First-principles data

## As₂HfSi₂Zr (space group P4mm, tetragonal)
OFR2 results
cell volume per atom: 17.7 Å3/atom

## Ca₃PdPt₂Sr (space group R3̄m, rhombohedral), R-3m order with 50% unlike pairs
HSE06 results
average DOS within approximately ±0.4 eV of the Fermi level: 0.270 states/eV per atom

## AgBi₂ClS₃ (space group P2₁/m, monoclinic), +2% biaxial strain in the (001) plane, other dimensions held
PBEsol results
electron effective mass m*: 0.31 mₑ

## Ge₂U (space group Cmmm, orthorhombic)
r²SCAN+SOC results
total magnetic moment per atom: 0.65 Bohr magnetons per atom
observed: saturation moment per atom 0.4667 μB (orthorhombic, ferromagnetic)

## C₅H₁₂S₄ (space group I4̄, tetragonal)
r²SCAN+rVV10 results
remark: doubtful
harmonic average of the effective mass of holes over crystal directions: 3.230 mₑ

## GeHfY (space group P4/nmm, tetragonal), on the lattice of YTiGe
GAM results
average DOS within approximately ±0.2 eV of the Fermi level: 0.879 states/eV per atom

## OS₈ (space group Pca2₁, orthorhombic), at 4 GPa
rev-vdW-DF2 results
remark: doubtful
harmonic average of the effective mass of holes over crystal directions: 1.169 mₑ

## AgAl₃Co₃ (space group I4mm, tetragonal)
r2SCAN results
average DOS within approximately ±0.2 eV of the Fermi level: 0.647 states/eV per atom
spin polarisation near the Fermi level: -47.54 %
largest local magnetic moment (spin contribution): 2.044 Bohr magnetons

## CsO₂Y (space group P6₃/mmc, hexagonal), at 10 GPa
PBEsol results
isotropic shear modulus μ (Hill approximation): 57.71 GPa
modulus of elasticity (Hill average): 151.2 GPa
elastic stiffness constant C11: 243.9 GPa
elastic stiffness constant C12: 94.60 GPa
elastic stiffness constant C13: 76.75 GPa

## CoFeMnPt (space group Imm2, orthorhombic), -2.4% uniaxial strain along [100]
PBEsol results
distance from Co to its farthest first-shell neighbor: 2.639 angstrom
average Poisson strain: 0.873 %

## MoO₄Zn (space group Cmcm, orthorhombic)
WC results
remark: doubtful
harmonic average of the effective mass of holes over crystal directions: 1.532 mₑ

## C10H18Br2N4S2Sn (space group P-1), +2.4% uniaxial strain along [010], other dimensions held
r²SCAN+D3(BJ) results
mean nearest-neighbour (NN) spacing: 1.215 angstrom

## LaMn₂NSi (space group Cmcm, orthorhombic)
r2SCAN results
distance from N to its farthest first-shell neighbor: 1.925 angstrom

## Sc2In2P3F3 (space group C2)
PBEsol results
photon energy at which the absorption coefficient reaches 10 μm⁻¹: 1.471 eV
R at 589 nm: 36.36 %
index of refraction at 589 nm: 3.509
Im(ñ) at 589 nm: 1.313
index of refraction at 193 nm: 1.419
Im(ñ) at 193 nm: 1.544

## S₇TeVW₃ (space group P3m1, trigonal)
r²SCAN+D3(BJ) results
calculated density: 7.088 g/cm^3
mean nearest-neighbour (NN) spacing: 2.422 angstrom
cell parameter a: 3.211 angstrom
lattice parameter c: 25.04 angstrom
average of the 6 shortest interatomic distances from the V site: 2.364 angstrom

## 21H-CSi, +1% biaxial strain in the (0001) plane
r2SCAN results
cell volume per atom: 10.5 Å3/atom
observed: unstrained CSi (R3m): volume 10.36 Å³/atom (diffraction)

## AuPt₄Ti₅ (space group P4/mmm, tetragonal)
PBEsol results
remark: without LO-TO splitting
top zone-centre optical mode: 292 cm⁻¹

## BiCa₂CdSb (space group Cmc2₁, orthorhombic)
HSE06 results
calculated energy band gap: 0.62 eV

## Co₂GaLa₂ (space group R3̄m, rhombohedral)
PBEsol results
cell volume per atom: 24.4 Å3/atom

## AlCuF₄ (space group P4̄3m, cubic), at 4 GPa
PBEsol results
remark: doubtful
static ε_r: 14.5

## BaO₆SrZr₂ (space group Imm2, orthorhombic)
AM05 results
calculated energy band gap: 3.45 eV

## double perovskite Ca₃O₆W, -1.2% uniaxial strain along [100]
r2SCAN results
cell volume per atom: 12.9 Å3/atom
observed: unstrained Ca3O6W (P21/c): volume 12.91 Å³/atom (diffraction)

## Al₃MgSr₂ (space group Cm, monoclinic)
PET-OMat-S (machine-learned potential) results
bulk modulus: 36 GPa

## CFN (space group I4mm, tetragonal)
HSE06+D3(BJ) results
calculated energy band gap: 7.60 eV